compound; symmetry; system; method; remark; computed band gap [eV]; measured
tetragonal TlNb4O5F; P4/mmm, tetragonal; -; r2SCAN; -; 0.00; -
orthorhombic ordered LiCl0.75Br0.25; Cmmm, orthorhombic; -2% uniaxial deformation along [100]; LDA; -; 5.21; -
monoclinic ordered GeS0.5Se1.5; C2, monoclinic; -1% equibiaxial strain in (100); HSE06@PBE; -; 2.56; -
AlB2N3; Cmc21; -; PBE+D3(BJ); -; 4.15; -
orthorhombic TlCl; Cmcm, orthorhombic; -; GLLB-SC; -; 4.02; TlCl (Pm-3m): band gap = 3.2 eV (single crystal, luminescence excitation spectra)
monoclinic Si; C2/m, monoclinic; +3.6% uniaxial deformation along [100]; PBE0@PBE; -; 1.49; unstrained Si (diamond, Fd-3m): band gap = 1.14 eV (298 K)
trigonal In2GaAlN4; P3m1, trigonal; +0.5% equibiaxial strain in (11-20); HSE06@PBE; -; 1.47; -
orthorhombic HfMoCo2Si2; Pmc21, orthorhombic; -1.5% equibiaxial strain in (001); PBE; -; 0.00; -
Ga2NCl; P3m1; -; optB88-vdW; -; 0.00; -
alpha-Zn3P2; P42/nmc, tetragonal; +2% equibiaxial strain in (100); PBE0@PBE; -; 1.64; unstrained Zn3P2 (tetragonal, P42/nmc): band gap = 1.5 eV (direct)
trigonal ordered Sc0.5Ga0.5N; P3m1, trigonal; 3 GPa; r2SCAN; -; 2.64; -
trigonal ordered MoS1.25Se0.75; P3m1, trigonal; -; HSE06@PBE; -; 0.78; -
cubic ordered BeTe0.25Se0.75; P-43m, cubic; -; HSE06@PBE; -; 2.82; -
rock-salt HfC; Fm-3m; -0.5% biaxial strain in the (001) plane; r2SCAN; -; 0.00; -
W2IrPt; Pmm2; -0.75% biaxial strain in the (100) plane; optB88-vdW; -; 0.00; -
monoclinic In2Ga2AsSb3; Cm, monoclinic; +1% equibiaxial strain in (001); RPBE; -; 0.00; -
monoclinic ordered GaP0.5As0.5; Cm, monoclinic; -; LDA; -; 0.34; GaP0.5As0.5 (alloy, F-43m): band gap = 2.05 eV
monoclinic ordered Zr0.5Ti0.5Se2; P2/m, monoclinic; +1.5% equibiaxial strain in (100); PBEsol; -; 0.00; -
BiSb3S3Te3; -; two-dimensional structure; HSE06; -; 1.15; -
BiCl3; -; two-dimensional structure, in the YCl3 lattice; WC; -; 3.42; -
orthorhombic Se; Pmma, orthorhombic; +1.5% equibiaxial strain in (010); LDA; -; 0.00; unstrained Se (hexagonal selenium, P3121): band gap = 1.8 eV (quoted experimental value)
rhombohedral ordered Cd0.5Zn0.5Se; R3m, rhombohedral; -; PBE+D4; -; 0.66; Cd0.5Zn0.5Se (alloy, F-43m): band gap = 2.1 eV (experimental value quoted from Adachi's 2009 compilation)
SrZn2P2; P-3m1; -; PBEsol; -; 0.70; band gap = 1.7 eV (powder, diffuse reflectance)
ZB GaAs; -; -2% equibiaxial strain in (001); r2SCAN0; -; 1.92; unstrained GaAs (cubic, F-43m): band gap = 1.4 eV (298 K)
tetragonal Pb2HfTiO6; P4/mmm, tetragonal; -; PBEsol; -; 1.62; -
CsVBr3; P63/mmc; +4.5% biaxial strain in the (10-10) plane, other dimensions held; r2SCAN; not the ground state; 1.95; -
monoclinic ordered NiGe0.5Si0.5; P21/m, monoclinic; +2% equibiaxial strain in (001); r2SCAN; -; 0.00; -
ZnCdIn4Se8; C2; +1% uniaxial strain along [001]; HSE06@PBE; -; 1.75; -
hexagonal MoVTe4; P-6m2, hexagonal; -; r2SCAN; doubtful: the gap is so narrow that the bands may be crossed or inverted; 0.14; -
tetragonal Pb2SnTiO6; P4/mmm, tetragonal; -; PBE; -; 1.85; -
cubic CuAl2; Fm-3m, cubic; in the PtAl2 lattice; WC+SOC; -; 0.00; unstrained CuAl2 (CuAl2 type, I4/mcm): band gap = 0 eV (a metal, no gap)
LiCuZr4Sb6; I-42m; -; PBEsol; -; 0.00; -